Computed values

formula; symmetry; system; method; remark; result; experimental value
hexagonal Nb₅TaC₆; P-6m2; lattice parameters set to TaNb₅N₆ values; optB88-vdW; -; calculated band gap 0.00 eV; -
AuHO2; -; sheet; HSEsol; -; calculated band gap 2.99 eV; -
tetragonal SrKCl₃; P4/mbm; -; GGA-PBE; -; "shear modulus (Hill average) 8.84 GPa; Young's modulus (Hill average) 23.21 GPa; elastic constant C11 26.76 GPa; elastic constant C12 20.03 GPa; elastic constant C13 9.52 GPa"; -
rhombohedral AuAsO₂; R-3m; -; LDA (VWN); -; calculated band gap 0.25 eV; -
hexagonal MoZrS₄; P-6m2; -; SCAN; doubtful; density of states within about 0.2 eV of the Fermi level 0.112 states/eV per atom; -
Ge9Si; R3m; -; Tersoff (force field); -; "shear modulus (Hill average) 57.81 GPa; Young's modulus (Hill average) 139.0 GPa; elastic constant C11 160.6 GPa; elastic constant C12 40.03 GPa; elastic constant C13 32.91 GPa; elastic constant C33 167.3 GPa"; -
BaMnO3; P63cm; +1% uniaxial strain along [0001]; GGA-PBEsol; -; magnetic moment 0.60 μB per atom; -
Ba2FeWO6; Fm-3m; -; GGA-PBEsol; -; volume 13.2 Å³ per atom; volume = 13.46 Å³/atom (diffraction)
thortveitite-type Cu₂As₂O₇; -; -; GGA-PBEsol; not the ground state; mean distance from the Cu site to its 6 nearest neighbours 2.194 Å; -
tetragonal NaH₂N; P4₂/ncm; -; r²SCAN; -; calculated band gap 3.02 eV; -
PbTi2HfO6; R32; -; SevenNet-0 (machine-learned potential); -; lowest optical phonon at the zone centre (negative if imaginary) -207.9 cm⁻¹; -
triclinic Nb₃TaP₄; P1; ordered, space group C2; PET-OMat-S (machine-learned potential); -; volume 16.1 Å³ per atom; -